Calculated properties

In experiments on NiF2 (P42/mnm), the ordered moment is 2 μB (rutile, for Ni).
Q: What does PBEsol give for rutile NiF2 in P42/mnm?
A: The highest spin moment of any atom is 1.584 Bohr magnetons.

Q: What does PET-OMat-S (machine-learned potential) give for ordered Cd0.4Mg0.6S0.8Te0.2 in #160?
A: The Hill shear modulus is 17.29 GPa, the E_VRH is 46.34 GPa, the elastic stiffness c11 is 70.87 GPa, the elastic stiffness c12 is 38.12 GPa, the elastic stiffness c13 is 34.09 GPa and the elastic stiffness c33 is 79.40 GPa.

Measurements on AgNiO2 (P63/mmc) find a = 2.937, c = 12.237 Å (powder).
Q: What does PBEsol give for 2H-AgNiO2 in P63/mmc?
A: The crystal density is 7.415 g/cc, the mean nearest-neighbor separation is 1.971 Å, the a is 2.899 Å, the lattice parameter c is 12.21 Å and the mean bond length between the Ag site and its 2 nearest neighbours is 2.091 Å.

Task: estimate the LDA result for NiCoPI in #156 (at the lattice parameters of CoNiPBr).
Answer: electronic density of states near the Fermi level (within about 0.2 eV) 0.838 states/eV per atom, mean carrier speed at the Fermi energy 2.872 10⁵ m/s, electron spin polarization in an energy window around EF -17.79 % and highest spin moment of any atom 1.307 Bohr magnetons